According to r2SCAN meta-GGA, cubic ZrOTe (space group P2<sub>1</sub>3, cubic) has a longitudinal speed of sound in a polycrystal of 5.023 km/s, a transverse speed of sound in a polycrystal of 2.501 km/s and an elastic Debye temperature of 314.7 K.
According to r2SCAN meta-GGA, a neutral vacant cobalt site (Va<sub>Co</sub>) in tetragonal SrCo<sub>2</sub>As<sub>2</sub> (space group I4/mmm, tetragonal) (25-atom cell) has a density of states within about 0.4 eV of the Fermi level of 0.599 states/eV per atom, a spin polarisation near the Fermi level of 16.12 %, a net spin moment of the cell of 4.998 μB and a largest spin moment on one atom of 0.787 μB.
According to PBE+D3(BJ), a sheet of Ti2Sn2S7Se (space group Cm) (2 layers) has a density of states within about 0.2 eV of the Fermi level of 0.163 states/eV per atom.
According to DFT-LDA, the (010) face of orthorhombic FePdNi (space group Imm2, orthorhombic) (8.8 Å film) has a density of states within about 0.2 eV of the Fermi level of 1.088 states/eV per atom, a spin polarisation near the Fermi level of -67.60 % and a largest spin moment on one atom of 2.977 μB.
According to DFT (PBE), the (11-20) face of trigonal Al<sub>3</sub>Sb<sub>2</sub>As (space group P3m1, trigonal) (4.3 Å film) has a mean distance to the nearest neighbour of 2.536 Å, a distance between the film's outermost nuclei of 2.895 Å and a shortest distance between two atoms of 2.422 Å.
At the DFT-LDA level, a bismuth dopant on a germanium site (Bi<sub>Ge</sub>) (next to 2 Ge, 4 Ni and 2 Pd) in monoclinic PdNi<sub>3</sub>Ge<sub>2</sub>Si<sub>2</sub> (space group Pm, monoclinic) (25% Bi) shows a density of states within about 0.4 eV of the Fermi level of 0.372 states/eV per atom.
At the DFT-LDA level, SnGeSSe (space group P21/m) shows a hole mass (harmonic mean over directions) of 0.262 m_e.
At the AM05 level, a lead dopant on an indium site (Pb<sub>In</sub>) in rhombohedral InScO<sub>3</sub> (space group R3c, rhombohedral) (1 in 8) shows a net spin moment of the cell of 1 μB and a largest spin moment on one atom of 0.200 μB.
At the DFT (PBEsol) level, the (010) surface of Ge3SSeTe (space group Cm) (10.0-Å-thick slab) shows an electron affinity of 4.33 eV.
According to DFT (PBE), WAlBi (space group I4mm) has a lattice constant a of 3.522 Å, a lattice constant c of 9.164 Å, a density of 12.27 g/cm³, a mean distance to the nearest neighbour of 2.804 Å and a shortest distance between two atoms of 2.781 Å.
According to r2SCAN meta-GGA, a neutral silicon interstitial (Si<sub>i</sub>) in FeB-type HfSi (32-atom cell) has a largest shift of a host atom of 0.315 Å.
At the DFT (PBEsol) level, a (110) film of InP (about 8 Å thick, with As for the outermost P) shows an electron affinity of 3.85 eV.
According to MS2, tetragonal NaAlGe (space group P4/nmm, tetragonal) (remark: doubtful: it includes the strain energy of another functional's geometry) has a formation energy of -0.19 eV/atom.
At the DFT (PBEsol) level, rhombohedral InAlS<sub>3</sub> (space group R3c, rhombohedral) shows a theoretical band gap of 1.59 eV.
According to vdW-DF-cx, a neutral vacant tellurium site (Va<sub>Te</sub>) (site 1 of 6) in monoclinic Bi<sub>2</sub>InSbTe<sub>6</sub> (space group Cm, monoclinic) (30-atom cell, from the pure elements) (remark: doubtful: it includes the strain energy of another functional's geometry) has a formation energy of 1.58 eV.
At the DFT (PBEsol) level, hexagonal KCo<sub>2</sub>In<sub>9</sub> (space group P6/mmm, hexagonal) shows a density of states within about 0.4 eV of the Fermi level of 0.313 states/eV per atom.
At the DFT (PBEsol) level, the (010) surface of Na6ZnSn2 (space group C2/m) (10.9 Å film) shows a mean distance to the nearest neighbour of 2.916 Å, a distance between the film's outermost nuclei of 8.463 Å and a shortest distance between two atoms of 2.553 Å.
At the HSE03 level, CuMnO2 (space group P-1) shows a theoretical widest gap near the Fermi level of 1.752 eV, a theoretical gap between filled and empty levels of 1.752 eV and a largest spin moment on one atom of 3.732 μB. In experiments on CuMnO2 (P-1), the ordered moment is 3.03 μB (triclinic low-temperature crednerite (C-1 setting), for Mn, 4 K, neutron powder diffraction).
At the DFT (PBEsol) level, the (001) surface of Pt (space group Fm-3m) (7.8 Å film) shows a density of states within about 0.2 eV of the Fermi level of 1.744 states/eV per atom.
According to DFT (PBE), a (010) film of Ni<sub>4</sub>GeSi (about 10 Å thick (on the ordered crystal's own axes)) has a density of states within about 0.2 eV of the Fermi level of 0.625 states/eV per atom.
According to DFT (PBEsol), rhombohedral NaLiTaNbO<sub>6</sub> (space group R3, rhombohedral) (remark: doubtful) has a hole mass (harmonic mean over directions) of 2.251 m_e.
According to DFT (PBEsol), rhombohedral SbTiO<sub>3</sub> (space group R3m, rhombohedral) has a volume of 12.9 Å³/atom.
According to DFT (PBEsol), indium incorporated on the cadmium sublattice (In_Cd) (site 6 of 6) in Cd3SSeTe (space group P3m1) (1 in every 18 substituted) (remark: doubtful: the moment doesn't fit the electron count, so bands are partly filled on this k-mesh) has a net spin moment of the cell of 0.627 μB and a largest spin moment on one atom of 0.125 μB.
According to PBEsol+U, antiferrodistortive SrTiO<sub>3</sub> has a volume of 11.9 Å³/atom. Experimentally, it has a volume of 11.84 Å³/atom (diffraction).
According to HSE06@PBE, the (100) face of β-Ga<sub>2</sub>O<sub>3</sub> (space group C2/m, monoclinic) (18.2 Å film) has an electron affinity of 4.74 eV. When the (100) surface of Ga2O3 (C2/m) is measured, the electron affinity is 4 eV (single crystal, (100) face, photoemission spectroscopy).
At the DFT (PBEsol) level, the (001) surface of diamond-cubic Ge (space group Fd-3m) (5.7 Å film, hydrogen-capped) shows a distance between the film's outermost nuclei other than H of 4.169 Å and a shortest distance between two atoms other than H of 2.439 Å.
At the DFT (PBEsol) level, orthorhombic In<sub>3</sub>GaAlP<sub>5</sub> (space group Imm2, orthorhombic) shows a bulk modulus of 74 GPa.
According to DFT (PBEsol), orthorhombic NiB (space group Cmcm, orthorhombic) has a formation energy of -0.30 eV/atom. In experiments on NiB (Cmcm), the formation enthalpy is -46 kJ/mol (quoted from thermochemical reference data).
At the PET-OMAD-S (machine-learned potential) level, the (100) face of orthorhombic Ti<sub>2</sub>SeS (space group Imm2, orthorhombic) (5.0 Å film) shows a surface energy of 1.42 J/m2.
At the MACE-MPA-0+D3(BJ) (machine-learned potential) level, orthorhombic MgSiSb<sub>2</sub> (space group Pna2<sub>1</sub>, orthorhombic) shows a volume of 29.9 Å³/atom.
At the PET-OMat-S (machine-learned potential) level, orthorhombic In<sub>2</sub>AlGaPAs<sub>3</sub> (space group Pmm2, orthorhombic) shows a bulk modulus of 57 GPa.
According to MACE-MPA-0 (machine-learned potential), Sc2Cd2InGaC4 (space group I-42m) has a volume of 16.7 Å³/atom.